Calculated properties

Formula; Symmetry; Case; Theory; Atomic volume [Å3/atom]; measured
Ca6AuN3Br2; P-3m1; -; r2SCAN; 20.3; -
RbSbS3; P21; -; HSEsol; 29.2; -
K2ZnSiTe4; #82; -; r2SCAN; 35.4; -
BaOs2O6; P-31m; no spin; r2SCAN; 15.1; -
Ba3Y2Cu2PtO10; C2/m; -; r2SCAN; 14.4; volume 14.38 Å³/atom (diffraction)
ZnNi4GeO8; #216; -; r2SCAN+U; 10.0; -
CeNi5Si3; Cmcm; -; PBE; 14.0; -
NbMo3O8; #1; -; r2SCAN; 11.2; -
K2PdO2; Immm; -; PBE; 16.9; -
ScUTe3; Cmcm; -; PBE; 29.9; -
Ta4WOsB4; #83; -; PBE; 12.2; -
Li3Fe5S8; #111; -; r2SCAN+rVV10; 19.3; -
Hf2Ni3Be; #194; -; r2SCAN; 13.1; -
potassium dithioferrate; #14; -; r2SCAN; 24.7; KFeS2 (C2/c): volume 24.80 Å³/atom (diffraction)
Cr3SbS6; R3; -; r2SCAN; 19.0; -
RbMo3Se3; #176; -; r2SCAN; 24.7; -